DFT results

crystal & symmetry & case & method & remark & result & experiment \\
\hline
LuBa2Cu3O6 & P4/mmm & +0.8% uniaxial strain along [001] & r²SCAN & - & energy relative to the unstrained structure 0.193 meV/atom; σ (uniaxial, tension positive) 0.824 GPa & - \\
L21 Co$_2$FeGe & - & - & RPBE & - & magnetization M 1.43 μB/atom & saturation moment per atom 1.498 μB (polycrystal, saturation magnetization) \\
monoclinic AlSc$_2$YN$_4$ & C2 & -1.5% biaxial strain parallel to (100) & PBEsol & - & V/N 11.1 Å3/atom & - \\
orthorhombic PtCo$_3$Si$_8$ & Pmmm & - & PBEsol & - & ΔH$_f$ -0.57 eV/atom & - \\
monoclinic SnSi$_2$CGe$_2$ & Cm & - & PBE & - & unit-cell parameter a 12.68 Å; cell length b 3.681 Å; c-axis lattice parameter 5.454 Å; ρ 4.766 g/cm3; nearest-neighbor distance averaged over all atoms 2.152 Å; angle β between the conventional lattice vectors a and c 114.6 degrees & - \\
orthorhombic Sn$_8$AuNi & C222 & +3% biaxial strain in (001), no Poisson relaxation & PBEsol & doubtful & energy relative to the unstrained structure 18.56 meV/atom & - \\
rhombohedral NiAl$_3$ (nickel trialuminide) & R$\bar{3}$m & -0.75% biaxial strain parallel to (0001) & LDA & - & V/N 13.5 Å3/atom & - \\
KHg3O2 & Pmma & - & PBE+D3(BJ) & doubtful & cell length b 6.835 Å & - \\
Er1 Nb1 O4 & I-4m2, no. 119 & - & SevenNet-l3i5 (machine-learned potential) & without LO-TO splitting & highest phonon wavenumber at q = 0 (without LO–TO splitting) 661 cm⁻¹ & - \\
LaBiAl2O6 & R32 & - & LAK & - & conduction-band effective mass 0.36 m_0 & - \\
GaAlO3 & R-3 & at 4.5 GPa & PBEsol & - & unit-cell parameter a 4.858 Å; c-axis lattice parameter 13.16 Å; ρ 5.358 g/cm3; nearest-neighbor distance averaged over all atoms 1.871 Å & - \\
monoclinic ordered CuIn$_{0.5}$Al$_{0.5}$O$_2$ & C2/m & - & PBE & - & conduction-band effective mass 0.48 m_0 & - \\